| Formula | Symmetry | Case | experiment | Functional | Result |
|---|---|---|---|---|---|
| AgAsSr | No. 194 | - | a = 4.529, c = 8.291 Å (diffraction) | PBEsol | lattice parameter a 4.490 Å; c 8.297 Å; calculated density 6.200 g/cc; average nearest-neighbor distance ⟨d_NN⟩ 2.835 Å |
| Hf2KO6Sc | No. 38 | at 2.5 GPa | - | PBE | lattice parameter a 8.169 Å; b 5.674 Å; c 5.933 Å; calculated density 6.486 g/cc; average nearest-neighbor distance ⟨d_NN⟩ 2.090 Å; shortest K nearest-neighbour distance 2.838 Å |